DFT results

Compound  Symmetry  Theory  Remark  K0 [GPa]  measured
tetragonal NaCd2InS4  I-42m  DFT-PBEsol  -  49  -
orthorhombic ordered PtGe0.5Sn0.5  Fdd2  DFT-PBEsol  -  153  -
K6H2ClF3  Cm  DFT-PBEsol  -  21  -
orthorhombic K2SiAs2  Ibam  PET-MAD-S 1.6 (machine-learned potential)  -  23  -
PbGeSi4N8  I-4  DFT-r2SCAN  -  226  -
orthorhombic Sc2AlSb  Cmcm  DFT-r2SCAN  -  67  -
Ru2RhAl  P4/mmm  DFT (LDA)  -  270  -
tetragonal CoAu3  I4/mmm  EAM (force field)  not the ground state  180  -
Co2AgAl  P4/mmm  EAM (force field)  -  140  -
hexagonal HfS  P63/mmc  DFT-PBEsol  -  164  -
C6Al2Cl10N2Te4  P-1  PET-MAD-S 1.6+D3(BJ) (machine-learned potential)  -  11  -
ε-InSe  P-6m2  vdW-DF3-opt2  -  27  InSe (3-layer polytype, R3m): bulk modulus = 35 GPa (ultrasonic measurement)
trigonal Sr2CdZnO2S2  P3m1  r2SCAN+rVV10  -  70  -
Ca2MgCu2  Immm  DFT-r2SCAN  -  42  -
orthorhombic CaMgS2  Pmmn  DFT-PBEsol  -  59  -
trigonal ScTiPbN  P-3m1  DFT-PBEsol  -  122  -
monoclinic ordered Ta0.5Nb0.5C  C2/m  PET-OMAD-S (machine-learned potential)  -  240  -
Ag4Au5Zn  P2/m  DFT-r2SCAN  -  125  -
Ga2Al4AsP5  P3m1  DFT-r2SCAN  -  87  -
rhombohedral ZrTa2CrC4  R3m  MACE-MPA-0 (machine-learned potential)  -  304  -
monoclinic Hg2Zn2S3Te  Cm  Stillinger-Weber (force field)  -  71  -
orthorhombic Ta3AgAu2Zn6  Cmmm  DFT-HSE06  -  136  -
orthorhombic LaRhSi2  Cmcm  MACE-MPA-0 (machine-learned potential)  -  99  -
cubic Mn6PtAl  Pm-3  DFT-r2SCAN  -  100  -
Sr4Al2C  I41/amd  SevenNet-l3i5 (machine-learned potential)  -  34  -
tetragonal Au7Li  I4/mmm  PET-OMat-S (machine-learned potential)  -  115  -
orthorhombic Sr2PbS3  Immm  DFT-PBEsol  -  56  -
cubic LiTiRhPb  F-43m  DFT-PBEsol  -  129  -
B4P3Bi  I-42m  DFT-r2SCAN  -  143  -
trigonal CaBiF6  P-3  SevenNet-l3i5 (machine-learned potential)  doubtful  38  -
tetragonal Mo3Co4Ni5  P4/mmm  MACE-MPA-0 (machine-learned potential)  -  203  -
Fe2Au6Li  C2/m  MACE-MPA-0 (machine-learned potential)  -  119  -